Compound  Symmetry  System  Functional  Remark  Result  expt.
V4CN3  #156  -  r²SCAN  -  volume 10.8 Å3/atom  -
Zn3CrAs2Cl2  #35  [010], [001] shear strain component = +2.25%  PW91  -  net magnetic moment μ 0.50 μB/atom  -
AlMn8Nb3  #156  under biaxial strain of -1% in the (0001) plane  GGA-PBE  -  density of electronic states g(E) within roughly 0.4 eV on either side of the Fermi level 1.235 states/eV per atom; electron spin polarization in an energy window around EF 0.87 %; highest spin moment of any atom 0.877 μB; E(ε) − E(0) 3.267 meV per atom; mean in-plane stress (negative in compression) -3.798 GPa  -
pseudobrookite-type Ti2MgO5  -  +2% (001) biaxial strain, out-of-plane dimension fixed  GGA-PBE  -  average nearest-neighbor distance 1.924 Å; shortest Mg–neighbor distance in the first coordination shell 2.062 Å; maximum distance from Mg to its first-shell neighbors 2.235 Å  -
TiZrSi4  #22  -2.4% [100] uniaxial strain  GGA-PBE  -  unit-cell edge length a 4.851 Å; unit cell dimension b 8.543 Å; cell parameter along the c axis 8.831 Å; volumetric mass density 4.563 g/cm³; average nearest-neighbor distance 2.602 Å; shortest Ti–neighbor distance in the first coordination shell 2.630 Å  -
W4S7Se  #156  -  PBE+D3(BJ)  -  calculated direct gap Eg,dir 1.391 eV  -
Hf2AgInO6  #121  -  GGA-PBE  -  E_form -2.36 eV/atom  -
TaW7  #115  -  rVV10  doubtful  density of electronic states g(E) within roughly 0.2 eV on either side of the Fermi level 0.474 states/eV per atom  -
Hf4CN3  #139  at a pressure of 12 GPa  r²SCAN  -  volume 11.3 Å3/atom  -
xenotime YPO4  I41/amd  +2.25% shear strain between [100] and [001]  r²SCAN  -  calculated Eg 6.58 eV  unstrained YPO4 (I41/amd): optical gap 8.55 eV (powder, 7 K, exciton peak in VUV luminescence excitation spectrum)
AlNbTiC  #187  -  TPSS  -  E_form -0.70 eV/atom  -
TiFeO3  R3c  +1% biaxial strain in the (0001) plane  GGA-PBEsol  -  net magnetic moment μ 0.00 μB/atom  -
BN  F-43m  -1.2% uniaxial strain along [110]  GGA-PBE  -  E(ε) − E(0) 2.459 meV per atom; longitudinal stress in uniaxial tension (+) or compression (−) -10.95 GPa  -
Co3Ni5Si3Ge  Pm  +2.25% shear strain between [001] and [100]  GFN1-xTB (tight binding)  -  E(ε) − E(0) 0.391 meV per atom; τ_shear 0.533 GPa  -
SnBiSbTe4  -  sheet  HSEsol  doubtful  ionization energy 5.37 eV  -
MgHgSe10  C2/m  -  PBE+D3(BJ)  -  average distance from the Se site to its first coordination shell 2.502 Å  -